Computed values

Compound & Symmetry & Case & Theory & Remark & Result & measured \\
\hline
Mo3VSe4Te4 & Pm & -4.5% uniaxial strain along [010] & r²SCAN+rVV10 & - & calculated E$_{gap}$ 0.00 eV & - \\
AgCdPS$_{4}$ & I-4, No. 82 & constrained to the NaCdPS$_{4}$ lattice & TPSS & - & average electron effective mass 0.25 m0 & - \\
BePb4S5 & R-3m & - & DFT (PBEsol) & - & calculated E$_{gap}$ 0.00 eV & - \\
ordered CdS$_{0.2}$Se$_{0.2}$Te$_{0.6}$ & R3m, No. 160 & - & MACE-MPA-0 (machine-learned potential) & - & cell volume per atom 33.3 Å3/atom & - \\
MoReTe$_{4}$ & P-6m2, No. 187 & - & PBEsol+SOC & - & maximum local spin moment 0.011 μ_B & - \\
C16H24Cl2N2O4 & P-1 & -2% biaxial strain in the (001) plane & r²SCAN+D3(BJ) & - & cell volume per atom 8.3 Å3/atom & unstrained C16H24Cl2N2O4 (P-1): volume 8.71 Å³/atom (100 K, diffraction) \\
CaRhAs & P4$_{2}$/mmc, No. 131 & - & DFT (PBEsol) & doubtful & optical reflectance for 589 nm light 55.82 %; refractive index n (λ = 589 nm) 1.204; k (589 nm) 2.458; refractive index n (λ = 193 nm) 1.643 & - \\
FeRh$_{4}$AuGa$_{2}$ & P4/mmm, No. 123 & -3% biaxial strain parallel to (001) & DFT-LDA & - & cell volume per atom 13.2 Å3/atom & - \\
RbNaZnS$_{2}$ & C2/c, No. 15 & - & HSE06 hybrid DFT & - & calculated E$_{gap}$ 3.42 eV & - \\
Ga7N2P2As3 & Cm & - & SevenNet-0 (machine-learned potential) & - & cell volume per atom 19.3 Å3/atom & - \\
Sc$_{3}$AuIn$_{2}$ & P4/mmm, No. 123 & - & SOGGA & - & wavenumber of the lowest-lying optical phonon at the Brillouin zone centre (negative if imaginary) 64.43 cm^-1 & - \\
Au$_{2}$In$_{2}$Sb & P-3m1, No. 164 & +1% biaxial strain parallel to (0001) & DFT-LDA & doubtful & DOS within ~0.2 eV of E$_{F}$ 0.398 states/eV per atom & - \\
TiSn$_{2}$Pt$_{2}$S$_{10}$ & P3m1, No. 156 & - & mBEEF & doubtful: it includes the strain energy of another functional's geometry & ΔH$_{f}$ -0.59 eV/atom & - \\
Mn$_{3}$NbHg$_{8}$ & P3m1, No. 156 & at 10 GPa & DFT (PBEsol) & - & a 5.491 angstrom; c-axis length 8.645 angstrom; density 13.70 g cm⁻³; mean distance to the closest neighbouring atom 2.712 angstrom; average distance from the Hg site to its first coordination shell 2.915 angstrom & - \\
AuIn3As2S2 & P-4m2 & - & HSE06 hybrid DFT & - & calculated smallest valence-to-conduction band gap at the same k-point 0.205 eV & - \\
HfMn$_{2}$Ni$_{9}$ & P4/mmm, No. 123 & +1.5% [100] uniaxial strain, lateral dimensions fixed & r2SCAN meta-GGA & - & DOS within ~0.4 eV of E$_{F}$ 0.599 states/eV per atom; spin polarisation of the electronic states near the Fermi level -28.27 %; maximum local spin moment 3.729 μ_B; strain energy 2.120 meV atom⁻¹; stress along the uniaxial loading direction (positive for tension) 3.745 GPa & - \\